At the PET-MAD-S 1.6 (machine-learned potential) level, dolomite CaMgC2O6 [R-3] (at 3 GPa) shows an atomic volume of 10.3 Å³/atom. In the lab, CaMgC2O6 (R-3) at ambient pressure shows a volume of 10.67 Å³/atom (diffraction). At the PBEsol level, Mg2SiSe4 [Fd-3m] shows an atomic volume of 22.0 Å³/atom. At the PBEsol on HSE06 bands with spin–orbit coupling level, the beryllium mercury sulfide BeHgS2 [R3m] (+2.4% uniaxial strain along [0001]) shows an electron mobility averaged over all directions at room temperature of 303.2 cm²/(V s), an electron mobility μe in the loading direction at room temperature of 433.1 cm²/(V s), an electron mobility μe at room temperature averaged over directions normal to the stress axis of 238.2 cm²/(V s), a 300 K hole mobility μp, avg. over crystal directions of 23.09 cm²/(V s), a μh along the stress axis at room temperature of 16.99 cm²/(V s) and a mean hole mobility transverse to the applied stress at room temperature of 26.13 cm²/(V s). According to PBEsol, the titanium indium nitride Ti3InN4 [Pm-3m] has an isotropic aggregate VP of 8.488 km/s, a polycrystalline transverse sound velocity of 4.869 km/s and a θD from the mean sound velocity of 742.4 K.